With DFT-PBEsol, we obtain for beta′-CuZn a bulk elastic modulus of 141 GPa. In the lab, it shows a bulk modulus of 116.2 GPa (298 K, adiabatic).
With Stillinger-Weber (force field), we obtain for tetragonal CdZnS₂ [P4̄m2] (uniaxial strain ∥ [001]: +1.6%) a strain energy of 1.328 meV/atom and a uniaxial normal stress (compression negative) of 1.198 GPa.
Calculations on tetragonal CaTaGe [P4/nmm] with PET-OMAD-S (machine-learned potential) yield a modulus of rigidity (Hill average) of 37.86 GPa, a Young's modulus E in the Hill approximation of 96.59 GPa, an elastic stiffness constant C11 of 121.5 GPa, an elastic stiffness constant C12 of 92.63 GPa, an elastic stiffness constant C13 of 34.21 GPa and an elastic stiffness constant C33 of 102.2 GPa.
Calculations on tetragonal Zn₃Ga [I4/mmm] with DFT-HSE06 yield an average volume per atom of 15.9 A^3/atom.
Calculations on L10 MnAl (ε_biax = -0.8% in the (110) plane) with SCAN yield an average volume per atom of 13.0 A^3/atom.
With DFT-HSE06, we obtain for tetragonal Y₂NiIn [P4/mmm] (remark: doubtful) a mean Fermi speed of 6.629 10⁵ m/s.
With DFT (LDA), we obtain for NiSi2 [Fm-3m] (+1% biaxial strain in the (001) plane) an average volume per atom of 12.9 A^3/atom. Measurements on unstrained NiSi2 (Fm-3m) find a volume of 13.17 Å³/atom (diffraction).
Calculations on ZrNbCGa [P-3m1] with DFT-PBEsol yield an elastic stiffness constant C33 of 265.4 GPa, an elastic stiffness constant C44 of 116.2 GPa, an isotropic Poisson ratio (VRH) of 0.225, a longitudinal sound velocity vl (polycrystalline) of 6.527 km/s, an aggregate shear-wave velocity VS of 3.887 km/s and a θD from elastic constants of 515.7 K.
With PET-OMAD-S (machine-learned potential), we obtain for monoclinic BePbSn₂Te₄ [P2/m] an average volume per atom of 28.3 A^3/atom.
Calculations on cubic CsPN₂ [Fd3̄m] with rVV10 yield a formation enthalpy of -0.43 eV per atom.
Calculations on Ga2O3 [R-3] with DFT (LDA) yield a calculated direct gap Eg,dir of 3.207 eV. In experiments on Ga2O3 (β, C2/m), the smallest direct gap is 4.9 eV (ARPES).
Calculations on rocksalt AlN with TASK yield a calculated band gap Eg of 6.42 eV. Experiment gives AlN (hexagonal) a band gap of 6.2 eV (300 K, direct).